InGaPAs (space group #25) ((001) in-plane biaxial strain of +1.6%, no out-of-plane cell relaxation) was studied in M08-SO, where its calculated band gap equals 2.46 eV. BaSrAl2F10 (space group C2) was studied in rSCAN, where its calculated band gap equals 7.66 eV. Y$_2$GaAlN$_4$ (space group #12) was studied in B1WC, where its calculated band gap equals 2.13 eV. Within M06-HF, magnesium tetraboride (MgB$_4$) (space group #62) is found to have a calculated band gap of 4.06 eV. SrLaAgS$_2$Se (space group #63) was studied in HSE06, where its calculated band gap equals 2.64 eV. C$_2$H$_6$Br$_5$SeTa (space group #36) was studied in HSE06+D3(BJ), where its calculated band gap equals 2.91 eV. zirconium diselenide (ZrSe$_2$) (space group #166) was studied in HSE06+D3(BJ), where its calculated band gap equals 0.90 eV. As measured, ZrSe2 (1T, P-3m1) has a band gap of 1.2 eV. Within r2SCAN, BaCa$_2$Sc$_4$O$_9$ (space group #166) is found to have a calculated band gap of 2.89 eV. TaNb$_2$Cr$_2$N$_5$ (space group #44) (under 10 GPa) was studied in HSE06, where its calculated band gap equals 0.00 eV. Within GW (G₀W₀@r²SCAN), Pb7SnS8 (space group Fm-3m) is found to have a calculated band gap of 0.19 eV. Cd$_6$Si$_2$NF (space group #225) was studied in HSE06, where its calculated band gap equals 0.00 eV. Ca$_2$TiO$_4$ (space group #139) was studied in HSE06, where its calculated band gap equals 3.47 eV. monoclinic hafnium oxide was studied in WC, where its calculated band gap equals 3.89 eV. In the lab, it shows a band gap of 6.0 eV (monoclinic, approximate). Within LDA, PdCu$_8$ (space group #139) (under uniaxial strain of -1.2% in the [001] direction) is found to have a calculated band gap of 0.00 eV. Rh3CuZn4 (space group Cmcm) was studied in PBEsol, where its calculated band gap equals 0.00 eV. Within PBEsol, Pt$_7$In$_3$ (space group #12) (under uniaxial strain of +0.8% in the [010] direction) is found to have a calculated band gap of 0.00 eV.